Benchmark for EuMg2Sb2 (P-3m1)

### Net moment
| source | value | notes |
|---|---|---|
| revPBE | 1.4 μB/atom | calculated |
| BLYP | 1.4 μB/atom | calculated |
| PBE+D3 | 1.4 μB/atom | calculated |
| RPBE | 1.4 μB/atom | calculated |
| PBEsol | 1.4 μB/atom | calculated |
| r2SCAN | 1.4 μB/atom | calculated |
| PBE | 1.4 μB/atom | calculated |
| LDA | 1.398 μB/atom | calculated |
| WC | 1.4 μB/atom | calculated |
| r2SCAN+rVV10 | 0 μB/atom | calculated |
| revPBE+D3 | 1.4 μB/atom | calculated |
| lab | 1.4 μB | saturation moment per atom, trigonal CaAl2Si2-type, single crystal, in a saturating field, 1.8 K, isothermal magnetization up to 5.5 T |

### Lattice constant c
| source | value | notes |
|---|---|---|
| r2SCANh | 7.753 Å | calculated |
| HSE06 | 7.781 Å | calculated |
| PBE+D3 | 7.505 Å | calculated |
| PBE | 7.651 Å | calculated |
| HSEsol | 7.67 Å | calculated |
| PBEsol | 7.503 Å | calculated |
| r2SCAN+D3 | 7.641 Å | calculated |
| r2SCAN0 | 7.781 Å | calculated |
| LDA | 7.398 Å | calculated |
| PBE0 | 7.779 Å | calculated |
| r2SCAN+D4 | 7.672 Å | calculated |
| revPBE | 7.773 Å | calculated |
| BLYP | 7.88 Å | calculated |
| r2SCAN | 7.661 Å | calculated |
| lab | 7.723 Å | trigonal CaAl2Si2-type, 300 K, powder XRD |
| lab | 7.724 Å | X-ray diffraction |
| lab | 7.667 Å | trigonal CaAl2Si2-type, single crystal, 6.6 K, single-crystal neutron diffraction |

### Lattice constant a
| source | value | notes |
|---|---|---|
| BLYP | 4.782 Å | calculated |
| PBE+D3 | 4.656 Å | calculated |
| r2SCAN | 4.701 Å | calculated |
| r2SCAN0 | 4.696 Å | calculated |
| PBEsol | 4.669 Å | calculated |
| revPBE+D3 | 4.628 Å | calculated |
| HSE06 | 4.709 Å | calculated |
| HSE06+D3 | 4.62 Å | calculated |
| LDA | 4.615 Å | calculated |
| PBE | 4.724 Å | calculated |
| r2SCANh | 4.7 Å | calculated |
| LAK | 4.75 Å | calculated |
| revPBE | 4.764 Å | calculated |
| PBE0 | 4.707 Å | calculated |
| lab | 4.653 Å | trigonal CaAl2Si2-type, single crystal, 6.6 K, single-crystal neutron diffraction |
| lab | 4.695 Å | X-ray diffraction |